Computed values

Within PBEsol, LaPdSn in P-6m2 is found to have a direction-averaged ρλ of 21.11 10⁻¹⁶ Ω m², a ρλ figure of merit for basal-plane transport of 36.76 10⁻¹⁶ Ω m², a ρ$_{0λ}$ along c of 11.40 10⁻¹⁶ Ω m², a Poisson's ratio (Hill) of 0.350, a speed of sound (longitudinal, polycrystalline) of 3.746 km/s and a polycrystalline shear wave velocity of 1.801 km/s. RbSrCO$_{3}$F in P$\bar{6}$m2, no. 187 (+1% biaxial strain in the (10-10) plane) was studied in PET-OMAD-S (machine-learned potential), where its energy difference ΔE with respect to the unstrained lattice equals 0.898 meV per atom and its half-trace of the in-plane stress tensor (compression negative) equals 0.883 GPa. Within PBEsol, Fr2SbIBr4 in #107 is found to have a Debye temperature Θ$_{D}$ from the average sound velocity of 97.67 K. Within LDA, Au2CdSiSe3Te in Cm is found to have a V/N of 24.3 A^3/atom. K2Li4AsSb in Pmm2 was studied in r2SCAN (remark: without LO-TO splitting), where its highest optical phonon frequency at Γ equals 437 1/cm. Within r2SCAN, MnPtF6 in R-3 (+1% uniaxial strain along [11-20]) is found to have a V/N of 13.4 A^3/atom. In the lab, unstrained MnPtF6 (R-3) shows a volume of 13.30 Å³/atom (diffraction). Within PET-OMat-S (machine-learned potential), Al$_{2}$NP in Pmc2$_{1}$, no. 26 (-3% biaxial strain in the (010) plane) is found to have a directionally averaged lattice thermal conductivity κ$_{L}$ at 300 K of 47.80 W m-1 K-1 and a mean κ$_{lat}$ of the monoisotopic crystal at T = 300 K of 47.81 W m-1 K-1. ScCo2Ag in P4/mmm was studied in SCAN+rVV10 (remark: doubtful: it relaxed to a cell whose proportions differ from the given one's by over 8%), where its electronic density of states near the Fermi level (within about 0.2 eV) equals 0.539 states/eV per atom, its Fermi-surface average of v$_{F}$ equals 4.135 10⁵ m/s, its spin polarization around the Fermi energy equals -32.12 % and its highest spin magnetic moment among all atomic sites equals 1.544 Bohr magnetons. Within GW (G0W0@r²SCAN), In$_{2}$Al$_{2}$P$_{3}$Sb in R3m, no. 160 (+1% biaxial strain in the (11-20) plane) is found to have a computed direct gap E$_{g}$,dir of 1.167 eV. Y$_{4}$AsBi$_{3}$ in Cmmm, no. 65 was studied in r2SCAN, where its V/N equals 29.8 A^3/atom. V$_{3}$TaRu$_{2}$ in P4/mmm, no. 123 was studied in HSE06 (remark: doubtful: it includes the strain energy of another functional's geometry), where its formation enthalpy equals -0.33 eV atom⁻¹. Within vdW-DF-cx, ZrGeO$_{4}$ in Cmmm, no. 65 (at 4 GPa) is found to have a computed bandgap energy of 1.20 eV.